DFT results

formula  space group  system  functional  remark  result  expt.
ZnSb2S  R3m  -  PET-OMAD-S+D3(BJ) (machine-learned potential)  without LO-TO splitting  highest zone-center phonon 294 cm⁻¹  -
Ga2CuAgTe3S  Cm, No. 8  under biaxial strain of -1.5% in the (001) plane  r2SCAN+SOC  doubtful: the gap is so narrow that the bands may be crossed or inverted  theoretical smallest direct gap 0.107 eV  -
HgRbKTe  F-43m, No. 216  -  WC  -  volume 36.1 Å³ per atom  -
Sc2In2AlN5  R-3m  -  revTPSS  -  hole mass (harmonic mean over directions) 0.627 m_e  -
β-KrF2  -  -  BEEF-vdW  -  formation energy -0.12 eV per atom  KrF2 (solid): formation enthalpy = 18.8 kJ/mol (298 K)
SrHfO3  Cmcm  -2% biaxial strain in the (001) plane  TPSSh  -  theoretical smallest direct gap 4.832 eV  SrHfO3 (Pnma): band gap = 6.1 eV (film, spectroscopic ellipsometry)
RuLa2Se  R-3m, No. 166  -  HSE06 hybrid DFT  -  theoretical band gap 0.00 eV  -
AlGaSc2N4  C2/m, No. 12  -  MS0  -  volume 10.2 Å³ per atom  -
ZnNiAs  P4/nmm, No. 129  -  SevenNet-l3i5 (machine-learned potential)  -  lowest optical phonon at the zone centre (negative if imaginary) 38.69 cm⁻¹  -
Ca3SiO  Imma, No. 74  -  r2SCAN+rVV10  doubtful: it includes the strain energy of another functional's geometry  formation energy -1.67 eV per atom  -
Zn4MgSe2Te3  R3m, No. 160  +1% [1-100] uniaxial strain  AM05  -  theoretical band gap 0.58 eV  -
InBiO3  Pna21, No. 33  -  vdW-DF-cx  doubtful: it includes the strain energy of another functional's geometry  formation energy -1.49 eV per atom  -
PtTa  P4/nmm, No. 129  -  HSE06 hybrid DFT  -  volume 16.6 Å³ per atom  -
Ga7PBi6  I-4m2, No. 119  -  MACE-MPA-0 (machine-learned potential)  -  volume 30.7 Å³ per atom  -
Cr2NbSi  Ama2, No. 40  -  PET-OMat-S (machine-learned potential)  -  lowest optical phonon at the zone centre (negative if imaginary) 159.4 cm⁻¹  -
CoRuCaAs2  I-4m2, No. 119  -  MACE-MPA-0 (machine-learned potential)  doubtful: it relaxed to a cell whose proportions differ from the given one's by over 8%  formation energy -0.61 eV per atom  -
Mg3HgTe4  P-43m  -  r2SCAN meta-GGA  -  theoretical smallest direct gap 1.543 eV  -
Sn4SrSe5  Immm, No. 71  -2% [010] uniaxial strain  PET-OMAD-S (machine-learned potential)  without LO-TO splitting  highest zone-center phonon 205 cm⁻¹  -
B2 ScPt  Pm-3m  -  PET-OMAD-S (machine-learned potential)  -  longitudinal speed of sound in a polycrystal 4.078 km/s; transverse speed of sound in a polycrystal 1.882 km/s; elastic Debye temperature 244.0 K  Debye temperature = 227 K (CsCl type, calorimetric, extrapolated to 0 K)
AlInPAs  Pmm2, No. 25  +1.5% [001] uniaxial strain  DFT-LDA  -  theoretical smallest direct gap 0.833 eV  -
InAg2Ca  Fm-3m, No. 225  -  r2SCAN-L  -  density of states within about 0.2 eV of the Fermi level 0.439 states/eV per atom; mean Fermi velocity 8.009 10⁵ m/s  -
Ag2CdSnS4  Pm  -  r2SCAN+rVV10  -  volume 24.4 Å³ per atom  -
ordered Mg0.5Zn0.5O  P-6m2, No. 187  +2.4% [1-100] uniaxial strain  PET-MAD-S 1.6 (machine-learned potential)  -  volume 11.2 Å³ per atom  -
Nb3Mo5  Cmmm  -  r2SCAN meta-GGA  -  electron-phonon coupling constant λ 0.270; electrons' mean free path at 300 K 16.78 nm  -
Y2SiS  P4/mmm, No. 123  -  GGA-PBEsol  -  formation energy -1.50 eV per atom  -
Cd2Pt2La  I4/mmm, No. 139  -  MS-PBEl  -  volume 21.8 Å³ per atom  -
CuCaF6  R-3, No. 148  under biaxial strain of +1.6% in the (0001) plane  r2SCAN meta-GGA  -  lowest optical phonon at the zone centre (negative if imaginary) -375.4 cm⁻¹  -
Sc6As2PSe3  C2/m, No. 12  -  DFT-LDA  -  volume 18.9 Å³ per atom  -
HgSn2Pb2Te5  Cm, No. 8  -  BEEF-vdW  -  electron effective mass 0.11 electron masses  -
Al2InPAs2  Imm2, No. 44  under an applied pressure of 2 GPa  HSE06 hybrid DFT  -  theoretical band gap 2.17 eV  -
SnHf2SSe5  P3m1, No. 156  under uniaxial strain of +2.4% in the [11-20] direction, other dimensions fixed  r2SCAN+D3(BJ)  -  mean distance to the nearest neighbour 2.649 Å; shortest distance from Sn to its first shell of neighbours 2.686 Å; longest distance from Sn to its first shell of neighbours 2.714 Å  -
LaHf3  P-6m2  -  vdW-DF2  -  volume 26.7 Å³ per atom  -